Simulation summary

With WC, we obtain for GeSi3C6 in No. 160 (at a pressure of 1.5 GPa) (remark: doubtful) an electronic DOS in a window of about ±0.2 eV centered on the Fermi energy of 0.175 states/eV per atom.
Calculations on γ-MoC in No. 187 (+2.25% shear deformation between [1-100] and [11-20]) with LDA yield an electronic DOS in a window of about ±0.2 eV centered on the Fermi energy of 0.214 states/eV per atom and an average Fermi velocity of 5.570 10⁵ m/s.
With PBE, we obtain for CoAg3 in No. 187 an electronic DOS in a window of about ±0.2 eV centered on the Fermi energy of 0.758 states/eV per atom, an average Fermi velocity of 4.197 10⁵ m/s, a spin polarization near EF of -61.35 % and a maximum spin magnetic moment on a single atom of 1.929 μ_B.
Calculations on BaLaZn2Ge2 in P-6m2 with PBE yield an electronic DOS in a window of about ±0.2 eV centered on the Fermi energy of 0.439 states/eV per atom.
Calculations on Nb4ZrN5 in Immm with PBE yield an electronic DOS in a window of about ±0.2 eV centered on the Fermi energy of 0.367 states/eV per atom.
Calculations on rock-salt TiC in Fm-3m with LDA yield an electronic DOS in a window of about ±0.2 eV centered on the Fermi energy of 0.148 states/eV per atom, a Hill shear modulus of 196.9 GPa, an isotropic Young's modulus in the Voigt–Reuss–Hill (VRH) scheme of 478.5 GPa, an elastic stiffness c11 of 583.8 GPa, an elastic stiffness c12 of 127.7 GPa and an elastic stiffness c44 of 178.5 GPa. As measured, TiC (Fm-3m) has a shear modulus of 182 GPa (cubic, 293 K, polycrystal average from single-crystal data), a Young's modulus of 450 GPa, a C11 of 524.5 GPa (single crystal, 298 K), a C12 of 113 GPa (cubic, single crystal, 298 K) and a C44 of 175 GPa (cubic, single crystal, 298 K).
Calculations on MnP-type PtSi (under uniaxial strain of +2% in the [010] direction, other dimensions fixed) with WC yield an electronic DOS in a window of about ±0.2 eV centered on the Fermi energy of 0.229 states/eV per atom.
With PBE, we obtain for fluorite-type PtGa2 in No. 225 an electronic DOS in a window of about ±0.2 eV centered on the Fermi energy of 0.382 states/eV per atom and an average Fermi velocity of 10.54 10⁵ m/s.
With GFN1-xTB (tight binding), we obtain for MoTiS4 in No. 65 an electronic DOS in a window of about ±0.2 eV centered on the Fermi energy of 1.373 states/eV per atom.
With r2SCAN, we obtain for cubic SrRuO3 in Pm-3m (at 2.5 GPa) an electronic DOS in a window of about ±0.2 eV centered on the Fermi energy of 0.234 states/eV per atom, a spin polarization near EF of -64.69 % and a maximum spin magnetic moment on a single atom of 1.448 μ_B. As measured, SrRuO3 (perovskite, Pnma) at ambient pressure has an ordered moment of 1.4 μB (for Ru, neutron diffraction).
With PBE, we obtain for PbHfH6 in No. 166 an electronic DOS in a window of about ±0.2 eV centered on the Fermi energy of 0.142 states/eV per atom.
With PBE, we obtain for Ni3AgCuIn in P-6m2 (remark: doubtful) an electronic DOS in a window of about ±0.2 eV centered on the Fermi energy of 0.645 states/eV per atom.